Calculated properties

Within DFT (PBEsol), Eu(OH)2Cl (P21/m) is found to have a f-electron excitation energy to the unoccupied bands in the Hubbard-I approximation of 8.9 eV.
Within r²SCAN+U, Na2Mn3F12 (R-3) is found to have a cell volume per atom of 13 Å³/atom.
double perovskite Ba2AgIO6 was studied in HSE06, on r²SCAN+rVV10's cells, where its linear pressure coefficient of Eg from HSE06 equals -27 meV per GPa and its volume deformation potential aV of the HSE06 gap equals 2.88 eV.
Within PBEsol+DMFT at 1200 K, tetragonal Ac2TcO4 (I4/mmm, #139) (double counting: following, kelvin: 1200) is found to have a spectral weight on magnetic ions normalised to the total at the poorer edge of the DMFT energy gap, assigned 0 if there is no gap or a broad band sets it of 73 %.
tetragonal LiCrCl2F2 (P-42_1m, #113) was studied in r²SCAN+U, where its calculated band-gap energy equals 2.8 eV.
Experiment gives CsNiF3 (phase not stated) a saturation moment per atom of 0.12 μB (4.2 K, not the form ordering near 2.7 K). Within r2SCAN meta-GGA, rhombohedral CsNiF3 (R-3m, #166) is found to have a net magnetic moment μ of 0.0 μB/atom.
tetragonal Fe3Ni4As4 (I-42m, #121) was studied in r2SCAN meta-GGA, where its net magnetic moment μ equals 1.1 μB/atom.
Within r2SCAN meta-GGA, orthorhombic LaNi2In (Pmma, #51) is found to have an elastic shear modulus of 28.2 GPa and an elastic modulus of 76 GPa.
rhombohedral K3Na2Se4I (R-3m, #166) was studied in r²SCAN+rVV10, where its cell volume per atom equals 32 Å³/atom.
Within HSE06 hybrid DFT, rhombohedral ScTeBr (R3m, #160) is found to have a calculated band-gap energy of 1.7 eV.
Within r²SCAN+U, trigonal Ag3Cr2F12 (P-31m, #162) is found to have a mass density of 3.02 g/cm3 and an energy above the convex hull of competing phases of 44 meV/atom.
Within r²SCAN+rVV10, rhombohedral Na2OsSbO6 (R32, #155) is found to have a formation energy of -1.6 eV atom⁻¹.
Within r²SCAN+rVV10, BaBiO2Cl (Cmmm) is found to have a mass density of 6.26 g/cm3, an energy above the convex hull of competing phases of 44 meV/atom and an energy of cohesion of 4.62 eV atom⁻¹.
Within DFT (PBE), rhombohedral Pt9B (R3m, #160) is found to have a mass density of 19.78 g/cm3, an energy above the convex hull of competing phases of 29 meV/atom, an energy of cohesion of 5.66 eV atom⁻¹ and a density of states at the Fermi level of 1.47 per eV per atom.
Within r2SCAN meta-GGA, cubic PmPd6Bi (Fm-3m, #225) is found to have a mass density of 11.77 g/cm3, an energy above the convex hull of competing phases of 29 meV/atom and a density of states at the Fermi level of 0.39 per eV per atom.
cubic La4Pd5Bi4 (P-43m, #215) was studied in r2SCAN meta-GGA, where its N(EF) divided by the mean N(E) on the emptier side equals 0.27 and its average density of states on the emptier side equals 0.40 per eV per atom.
Within r²SCAN+rVV10, tetragonal MgCrSb (P4/nmm, #129) is found to have a net magnetic moment μ of 0.0 μB/atom.
Within DFT (PBE), V11Pt5 (P-4m2) is found to have a net magnetic moment μ of 0.0 μB/atom.
When LiBr (Fm-3m) is measured, the volume is 20.81 Å³/atom (diffraction). rock-salt LiBr (Fm-3m) was studied in DFT (PBE), where its cell volume per atom equals 21 Å³/atom.
Within r²SCAN+U, monoclinic Fe3VO6 (C2/m, #12) is found to have a net magnetic moment μ of 0.2 μB/atom.
In the lab, GeI2 (P-3m1) shows a band gap of 2.59 eV (optical measurement). hexagonal GeI2 (P6_3mc, #186) was studied in HSE06 hybrid DFT, where its calculated smallest direct gap equals 2.68 eV.
trigonal MnPd3Te4 (P-3m1, #164) was studied in r2SCAN meta-GGA, where its net magnetic moment μ equals 0.5 μB/atom.
Within r2SCAN meta-GGA, Ni3VS4 (P-43m) is found to have a mass density of 4.10 g/cm3, an energy above the convex hull of competing phases of 5 meV/atom, an energy of cohesion of 4.51 eV atom⁻¹ and a density of states at the Fermi level of 0.30 per eV per atom.
tetragonal CsLiCdS2 (I-4m2, #119) was studied in r2SCAN meta-GGA, where its cell volume per atom equals 26 Å³/atom.